Calculated properties

Calculations on Ti5Si3/ZnS(110) with r2SCAN yield an interface energy of 0.107 J/m².

Calculations on the orthorhombic perovskite NaMgF3(010)/scheelite-type SrZnF4(001) interface with r2SCAN+rVV10 yield a work of separation of 1.30 J/m², a shortest distance across of 1.98 Å and an interface dipole of -0.597 eV.

With HSE06 with spin–orbit coupling, we obtain for the InAs/In0.25Al0.75As0.625Sb0.375 interface grown on AlSb(001) an electron barrier from the first layer into the second of 1.03 eV, a hole barrier from the first layer into the second of -0.0822 eV, a calculated first layer's gap of 0.175 eV and a calculated second layer's gap of 1.12 eV.

Calculations on the ZnMgSe (Zn content 75%)/InAlP (In content 12.5%) interface grown on GaAs0.6875P0.3125(110) with HSE06 with spin–orbit coupling yield a hole barrier from the first layer into the second of -0.221 eV, a calculated first layer's gap of 2.54 eV and a calculated second layer's gap of 2.17 eV.

With r2SCAN+rVV10, we obtain for the tetragonal LiOH(001)/orthorhombic ScAlN2(010) [wurtzite (10-10)] interface a work of separation of 1.94 J/m², a shortest distance across of 1.03 Å and an interface dipole of -0.289 eV.

Calculations on the cubic ScAuSn(110)/cubic Li2AgSb(110) interface with r2SCAN+rVV10 yield a work of separation of 2.09 J/m², a shortest distance across of 2.72 Å and an interface dipole of 0.324 eV.

With r2SCAN+rVV10, we obtain for Fm-3m Pt(100) on P-3m1 CaI2(0001), fit 2 (remark: this method failed a lab check: work of separation) a work of separation of 0.621 J/m².

Calculations on Ca3MgHf2Zr2O12 in P42/n with r2SCAN, harmonic yield a lowest optical phonon at Γ (negative if imaginary) by r2SCAN of -109 cm⁻¹, a highest phonon at Γ without the LO shift by r2SCAN of 792 cm⁻¹, a lowest phonon among the waves that double the cell (negative if imaginary) by r2SCAN of -98 cm⁻¹, a most imaginary phonon (negative, or 0 if there is none) by r2SCAN of -109 cm⁻¹ and a top of the phonon spectrum by r2SCAN of 792 cm⁻¹.

With r2SCAN, we obtain for calcium pyroantimonate in Imma a net moment of 0.00 μB per atom.

Calculations on cubic Si(111) on top of antifluorite Mg2Si(111) with r2SCAN+rVV10 with HSE06 band edges yield a valence offset (film less substrate) of -0.111 eV and a conduction offset (film less substrate) of 0.467 eV. In experiments on Mg2Si on Si, the Schottky barrier for electrons is 0.52 eV (n-type, annealed contact).

With r2SCAN+rVV10, we obtain for the cubic LiCl(100)/hexagonal InN(10-10) interface a work of separation of 0.851 J/m², a shortest distance across of 1.96 Å and an interface dipole of -0.330 eV.

Calculations on F-43m GaAs(110) on Pm-3m SrTiO3(100), fit 3 with r2SCAN+rVV10 yield a work of separation of 0.676 J/m², a shortest distance across of 1.97 Å and an interface dipole of 0.356 eV.

With r2SCAN+rVV10 with HSE06 band edges, we obtain for tetragonal SnO(001) on top of tetragonal WO3(001) a valence offset (film less substrate) of 1.89 eV and a conduction offset (film less substrate) of 0.470 eV.

Calculations on Ni3Sn-type ZrNi3 (compare: elements) with RPBE yield a volume in RPBE of 13.52 Å³ per atom and a formation energy in RPBE of -0.462 eV per atom. Measurements on it find a volume of 13.13 Å³/atom (diffraction).

With HSE06 with spin–orbit coupling, we obtain for the In0.125Ga0.875As0.625Sb0.375/In0.25Al0.5625Ga0.1875As0.375Sb0.625 interface grown on InP(001) an electron barrier from the first layer into the second of 0.662 eV, a hole barrier from the first layer into the second of -0.0102 eV, a calculated first layer's gap of 0.596 eV and a calculated second layer's gap of 1.25 eV.

Calculations on cubic ZnS(110) on top of orthorhombic GeSe(001) with r2SCAN+rVV10 with HSE06 band edges yield a valence offset (film less substrate) of -1.22 eV and a conduction offset (film less substrate) of 0.852 eV.

With r2SCAN+rVV10 with HSE06 band edges, we obtain for rock-salt LiF(100) on top of cubic GaP(100) a valence offset (film less substrate) of -5.47 eV and a conduction offset (film less substrate) of 4.17 eV.

Calculations on tetragonal LaOCl(001) on top of rhombohedral GeTe(11-20) with r2SCAN+rVV10 with HSE06 band edges yield a valence offset (film less substrate) of -3.30 eV and a conduction offset (film less substrate) of 1.59 eV.

With a learned potential, on a structure that it relaxed and DFT didn't, we obtain for La3Ta2N6 in I4/mmm (partner: MgO(001), face: (1 0 0)) a work of adhesion to MgO(001) by a learned potential, on a structure that it relaxed and DFT didn't of 1.03 J/m².

Calculations on hexagonal BN(0001) on top of cubic CdS(111)A, fit 2 with r2SCAN+rVV10 with HSE06 band edges yield a valence offset (film less substrate) of -0.855 eV and a conduction offset (film less substrate) of 2.55 eV.

With r2SCAN+rVV10 with HSE06 band edges, we obtain for cubic CaS(100) on top of rhombohedral Sr2NI(10-11), fit 2 a valence offset (film less substrate) of -1.87 eV and a conduction offset (film less substrate) of -1.27 eV.

Calculations on hexagonal BN(0001) on top of hexagonal AlN(10-10) with r2SCAN+rVV10 with HSE06 band edges yield a valence offset (film less substrate) of 0.447 eV and a conduction offset (film less substrate) of 0.319 eV.

Calculations on the fcc Pt(110)/tetragonal BaTiO3(100) interface, fit 3 with r2SCAN+rVV10 (remark: this method failed a lab check: work of separation) yield a work of separation of 1.67 J/m².

Calculations on cubic ZnS(100) on top of tetragonal Sr2ZnN2(001) with r2SCAN+rVV10 with HSE06 band edges yield a valence offset (film less substrate) of -1.65 eV and a conduction offset (film less substrate) of 0.134 eV.